With LDA, we obtain for Al5GaP4As2 [#8] (-1% biaxial strain in the (001) plane) an average volume per atom of 20.5 Å^3/atom.
With PBEsol, we obtain for low cristobalite (SiO2) an average volume per atom of 14.9 Å^3/atom. In the lab, it shows a volume of 14.27 Å³/atom (diffraction).
With r²SCAN, we obtain for CoCeGeH [#129] (-1.6% biaxial strain in the (110) plane) an average volume per atom of 14.3 Å^3/atom. In the lab, unstrained CoCeGeH (P4/nmm) shows a volume of 15.78 Å³/atom (diffraction).
With PBEsol, we obtain for Ni3AuS [Pm-3m] an average volume per atom of 13.5 Å^3/atom.
With PET-OMat-S (machine-learned potential), we obtain for GaCuF4 [#215] (at 4 GPa) an average volume per atom of 14.2 Å^3/atom.
Calculations on CdPb2Br6 [#162] with LDA yield an average volume per atom of 30.0 Å^3/atom.
Calculations on C40 TiSi2 [P6222] (at 3 GPa) with r²SCAN yield an average volume per atom of 13.7 Å^3/atom. When TiSi2 (Fddd) at ambient pressure is measured, the volume is 14.14 Å³/atom (diffraction).
Calculations on N [#71] (at 3 GPa) with MACE-MPA-0+D3(BJ) (machine-learned potential) (remark: doubtful: it relaxed to a cell whose proportions differ from the given one's by over 8%) yield an average volume per atom of 17.3 Å^3/atom.
With r²SCAN, we obtain for ZnRh2Ca2 [#71] an average volume per atom of 20.0 Å^3/atom.
Calculations on NbFeBa2O6 [#123] (P4/mmm order with 67% unlike pairs) with r²SCAN yield an average volume per atom of 13.4 Å^3/atom.
Calculations on CrSnO2 [P63/mmc] (spins parallel) with PBEsol yield an average volume per atom of 13.1 Å^3/atom.
With r²SCAN, we obtain for AlMo8 [#12] an average volume per atom of 15.6 Å^3/atom.
With PBEsol+D3(BJ), we obtain for Ga3Se2S [#156] (-0.75% biaxial strain in the (0001) plane) an average volume per atom of 22.0 Å^3/atom.
With HSE06, we obtain for BeHg3S2Se2 [#35] an average volume per atom of 24.1 Å^3/atom.
With HSE06, we obtain for Ni3Ru3Ge2Si2 [#8] (+1% biaxial strain in the (010) plane) an average volume per atom of 13.7 Å^3/atom.
With PBEsol, we obtain for ZnPbMg2Te4 [#6] (+1.5% uniaxial strain along [100]) an average volume per atom of 33.1 Å^3/atom.
With r2SCAN+D3(BJ), we obtain for COSe [#160] (+1.5% biaxial strain in the (10-10) plane) an average volume per atom of 23.6 Å^3/atom.
Calculations on Pt2Mo [#71] (-2% biaxial strain in the (010) plane) with SevenNet-l3i5 (machine-learned potential) yield an average volume per atom of 15.3 Å^3/atom. In the lab, unstrained Pt2Mo (Immm) shows a volume of 14.77 Å³/atom (diffraction).
Calculations on CIAs [Pmmn] with HSE06+D3 yield an average volume per atom of 39.0 Å^3/atom.
Calculations on HfOI2 [#160] (at 0.5 GPa) with HSE06+D3 yield an average volume per atom of 23.5 Å^3/atom.
Calculations on AgScInAl [Pmmm] (+0.75% uniaxial strain along [010]) with PBEsol yield an average volume per atom of 18.9 Å^3/atom.
With PBEsol, we obtain for AgNi2IrO6 [#146] (remark: doubtful) an average volume per atom of 10.3 Å^3/atom.
Calculations on Au3Mg2Ba [#123] with PBEsol yield an average volume per atom of 21.0 Å^3/atom.
With GFN1-xTB (tight binding), we obtain for Ge7C [P-43m] (+1.6% biaxial strain in the (111) plane) an average volume per atom of 21.7 Å^3/atom.
With CHGNet 0.3.0 (machine-learned potential), we obtain for GdI3O9 [#14] an average volume per atom of 15.9 Å^3/atom. Experimentally, it has a volume of 15.49 Å³/atom (diffraction).
Calculations on PtIrGdCa [#38] with MACE-MPA-0 (machine-learned potential) yield an average volume per atom of 22.9 Å^3/atom.
With r²SCAN, we obtain for Rb4SiO4 [P-1] (-1% uniaxial strain along [100]) an average volume per atom of 20.0 Å^3/atom.
Calculations on KNbO3 [Amm2] with vdW-DF3-opt1 yield an average volume per atom of 12.9 Å^3/atom. As measured, KNbO3 (Amm2) has a volume of 12.94 Å³/atom (diffraction).
With HSE06, we obtain for CdK2GeSe3S [#8] an average volume per atom of 27.6 Å^3/atom.
Calculations on Sc2YAs3 [#139] with PET-OMAD-S (machine-learned potential) yield an average volume per atom of 21.3 Å^3/atom.
With rev-vdW-DF2, we obtain for ReMoS4 [#164] (at 1.5 GPa) an average volume per atom of 17.2 Å^3/atom.
Calculations on AgCuSe3 [#5] with r²SCAN yield an average volume per atom of 21.7 Å^3/atom.